Compound & Space group & Case & Theory & Remark & E$_{form}$ [eV per atom] & observed \\
\hline
monoclinic Pt$_2$SSe$_3$ & P2/m & - & PBE+D3(BJ) & - & -0.39 & - \\
orthorhombic TiGe$_2$O$_6$ & C222 & - & MS2 & doubtful: it includes the strain energy of another functional's geometry & -2.03 & - \\
orthorhombic Hf$_3$ZrN$_4$ & Imm2 & - & PET-OMat-S (machine-learned potential) & - & -1.77 & - \\
VWS₄ & P6̄m2, no. 187 & - & PBE & doubtful: it includes the strain energy of another functional's geometry & -0.89 & - \\
SnBiSbTe4 & R3m & - & optB88-vdW & doubtful: it includes the strain energy of another functional's geometry & -0.21 & - \\
monoclinic Si$_5$C$_7$ & Cm & - & PET-MAD-S 1.6 (machine-learned potential) & - & 0.42 & - \\
Ga4N3Cl3 & Cm & sheet, 1 layer & MACE-MPA-0+D3(BJ) (machine-learned potential) & - & -0.61 & - \\
Sn$_3$S$_3$TeSe$_2$ & - & 2D sheet & r²SCAN & doubtful: it includes the strain energy of another functional's geometry & -0.35 & - \\
orthorhombic Ti$_2$TaNi$_2$PdGe$_3$ & Amm2 & - & PBE & - & -0.53 & - \\
monoclinic Y$_7$InO$_{12}$ & Pm & - & PBEsol & - & -3.36 & - \\
monoclinic MnNiP$_2$S$_6$ & C2 & - & rev-vdW-DF2 & - & -0.39 & - \\
η-AuSn$_4$ & Ccce & - & SevenNet-0 (machine-learned potential) & - & -0.10 & AuSn4 (Aea2): formation enthalpy -39.5 kJ/mol (by solution calorimetry) \\
orthorhombic RuCo$_2$NiSi$_8$ & Pmmm & - & PBEsol & - & -0.51 & - \\
monoclinic Pb$_3$Sn$_3$S$_3$TeSe$_2$ & Cm & - & r2SCAN+rVV10 & - & -0.54 & - \\
cubic SrF2 & Fm-3m & - & r²SCAN & doubtful: it includes the strain energy of another functional's geometry & -4.26 & formation enthalpy -289 kcal/mol (298 K) \\
monoclinic Ga$_2$Al$_3$Sb$_5$ & C2 & - & PBEsol & - & -0.12 & - \\
orthorhombic CoNiGeSi & Pmm2 & - & WC & doubtful: it includes the strain energy of another functional's geometry & -0.34 & - \\
orthorhombic GeTe & Ibam & - & rev-vdW-DF2 & - & 0.06 & GeTe (R3m): formation enthalpy -7.8 kcal/mol (298 K) \\
NiAs-type SnCu & P63/mmc & - & PBE & doubtful: it includes the strain energy of another functional's geometry & 0.12 & - \\
Sn2GeSi & P-4m2 & - & PET-MAD-S 1.6 (machine-learned potential) & - & 0.09 & - \\
monoclinic Hf$_2$TaNb$_2$C$_5$ & C2/m & - & r²SCAN & - & -0.92 & - \\
rhombohedral Hg$_2$Zn$_3$S$_4$Se & R3m & - & PBE & doubtful: it includes the strain energy of another functional's geometry & -0.49 & - \\
rhombohedral Al$_4$NiAg$_3$ & R$\bar{3}$m & - & PBE & - & -0.08 & - \\
monoclinic ZrIrNi$_2$Si$_4$ & Pm & - & PBE & doubtful: it includes the strain energy of another functional's geometry & -0.52 & - \\
rhombohedral AgCrSe$_2$ & R3m & - & PBE & - & -0.36 & - \\
monoclinic IrRh$_5$ & C2/m & - & MACE-MPA-0 (machine-learned potential) & - & -0.01 & - \\
monoclinic ZnZrO$_3$ & C2/m & - & PW91 & - & -2.65 & - \\
tetragonal Ag$_2$NiSn & P4/nmm & - & SevenNet-0 (machine-learned potential) & doubtful: it relaxed to a cell whose proportions differ from the given one's by over 8% & -0.05 & - \\
monoclinic PdTaNbS$_6$ & Cm & - & PBE+D3(BJ) & - & -0.96 & - \\
Pt2SSeTe2 & P3m1 & sheet, 1 layer & PET-MAD-S 1.6 (machine-learned potential) & doubtful: it includes the strain energy of another functional's geometry & -0.36 & - \\
C11b WSi$_2$ & - & - & PW91 & - & -0.29 & formation enthalpy -22.4 kcal/mol (tetragonal) \\
cubic La$_2$O$_3$ & - & - & vdW-DF-cx & - & -3.62 & La2O3 (hexagonal, P-3m1): formation enthalpy -428.7 kcal/mol (298.15 K) \\